Simulation summary

zinc-blende HgSe (space group F-43m) | DFT-HSE06 | bulk modulus calculated with the HSE06 hybrid functional: 51 GPa | HSE06 shear modulus G: 16 GPa | HSE06 Young's modulus: 44 GPa; vs experiment: bulk modulus = 48.3 GPa, shear modulus = 14.8 GPa (isotropic average of measured elastic constants)
I6 Ir1 V1 (space group P-31m, No. 162) | r²SCAN+D4 | interchain binding energy: 133 meV/Å | single-chain energy per unit length above the bulk ground state: 171 meV/Å
Cd3 O5 Si1 (space group P-43m, No. 215) | DFT-r2SCAN | magnetization M: 0.00 μB/atom
(001)-oriented Mg1 Pt2 Si2 surface (space group C2/m, No. 12) | DFT-r2SCAN | electron work function: 3.17 eV
(320)-oriented S2 Tl3 surface (space group P21/m, No. 11) | r²SCAN+rVV10 | γ_surf: 0.30 J m-2
ZnBeTe2 (space group P-4m2) | r²SCAN+rVV10 | B_0: 57 GPa
(221)-oriented Al6 Fe1 surface (space group Cmcm, No. 63), nonmagnetic calculation | DFT-r2SCAN | electron work function: 4.41 eV
TaMnP (space group Pnma) | DFT-r2SCAN | modulus of rigidity (G): 126 GPa | elastic modulus: 312 GPa